Calculated properties

With AM05+SOC, we obtain for B19 AuTi (biaxial ε_∥ = -2%, (100) plane) a density of states within about 0.2 eV of the Fermi energy of 1.118 states/eV per atom, a maximum atom-resolved spin moment of 0.370 μB and a largest magnitude of the atomic orbital moment μ_L of 0.004 μB. Experimentally, AuTi (Pmma) has an ordered moment of 0.15 μB (for Ti, at 2 K, by neutron diffraction, on a polycrystal).

Calculations on Sr3CaAu (space group Pm-3m) with r²SCAN yield a density of states within about 0.2 eV of the Fermi energy of 0.833 states/eV per atom, a ħω_p (directional average) of 3.163 eV and a ρ × λ (directional average) of 24.61 10⁻¹⁶ Ω m².

Calculations on NiIr7 (space group Fm-3m) with optB86b-vdW yield a density of states within about 0.2 eV of the Fermi energy of 1.129 states/eV per atom, a spin polarisation near the Fermi level of 0.58 % and a maximum atom-resolved spin moment of 0.901 μB.

With BEEF-vdW, we obtain for Sc₃S₄ (space group I4/mmm, #139) (biaxial ε_∥ = +1.6%, (100) plane) a density of states within about 0.2 eV of the Fermi energy of 0.314 states/eV per atom, a strain energy E_s of 5.675 meV per atom and an average in-plane normal stress (+ tensile, − compressive) of 2.850 GPa.

Calculations on PtTe (space group R3̄m, #166) (+2.4% uniaxial deformation along [11̄00]) with vdW-DF3-opt1 yield a density of states within about 0.2 eV of the Fermi energy of 0.475 states/eV per atom and an average electron speed at the Fermi level of 7.842 10⁵ m/s.

With optB88-vdW, we obtain for MoVSSe₃ (space group P3m1, #156) a density of states within about 0.2 eV of the Fermi energy of 0.220 states/eV per atom, a spin polarisation near the Fermi level of -32.60 % and a maximum atom-resolved spin moment of 0.872 μB.

With LDA, we obtain for PtNbS₃Se (space group P3m1, #156) a density of states within about 0.2 eV of the Fermi energy of 0.727 states/eV per atom.

Calculations on SnTaBa₂O₆ (space group P4/mmm, #123) (under 8 GPa pressure) with PBEsol yield a density of states within about 0.2 eV of the Fermi energy of 0.270 states/eV per atom.

With PBEsol, we obtain for RuCuGaAl (space group F-43m) (on the lattice of RuPdGaAl) a density of states within about 0.2 eV of the Fermi energy of 0.453 states/eV per atom, an average electron speed at the Fermi level of 6.319 10⁵ m/s, a ħω_p (directional average) of 6.298 eV and a ρ × λ (directional average) of 8.978 10⁻¹⁶ Ω m².

With WC, we obtain for ε-Fe a density of states within about 0.2 eV of the Fermi energy of 1.214 states/eV per atom and an average electron speed at the Fermi level of 3.690 10⁵ m/s.

Calculations on Pt₂B (space group P6₃/mmc, #194) ([0001], [112̄0] shear strain component = +2.25%) with r²SCAN yield a density of states within about 0.2 eV of the Fermi energy of 0.542 states/eV per atom, a strain energy E_s of -0.647 meV per atom and a shear stress of -0.457 GPa.

With N12, we obtain for Zn₅Ni (space group R32, #155) a density of states within about 0.2 eV of the Fermi energy of 0.318 states/eV per atom.